## trigonal AlBNP (P3m1), ε_biax = +0.8% in the (0001) plane
DFT (PBE) results
strain energy per atom: 1.846 meV/atom
average of the two in-plane principal stresses (tension taken as positive): 3.256 GPa

## FeAs2 (Pnnm), +3% uniaxial strain along [100]
r2SCAN meta-GGA results
remark: doubtful
hole eff. mass (directional harmonic avg.): 0.690 m_0

## zinc-blende SiC, uniaxial strain ∥ [111]: +4.5%
CHGNet 0.3.0 (machine-learned potential) results
volume per atom: 11 A^3/atom
measured: unstrained SiC (F-43m): volume = 10.35 Å³/atom (diffraction)

## rhombohedral NaNSe3 (R-3c)
revPBE results
remark: doubtful: it relaxed to a cell whose proportions differ from the given one's by over 8%
theoretical electronic band gap: 0.0 eV

## rhombohedral MgZnO2 (R3m), +2.25% strain along the [11-20] axis, no transverse cell relaxation
DFT (PBEsol) results
mean nearest-neighbour (NN) spacing: 1.980 Å
shortest bond length from Zn to its first coordination sphere: 1.978 Å
maximum first-shell Zn–neighbour separation r_max: 2.000 Å

## trigonal Ga2PSb (P3m1)
HSE03 results
theoretical electronic band gap: 0.0 eV

## B2 RuAl
DFT (PBEsol) results
λ: 0.369
electronic mean free path at T = 300 K: 8.795 nm

## CsCl-type RuSi, +1.5% strain along the [110] axis, no transverse cell relaxation
DFT (PBE) results
frequency of the lowest Γ-point optical mode (negative values denote imaginary frequencies): 188.4 1/cm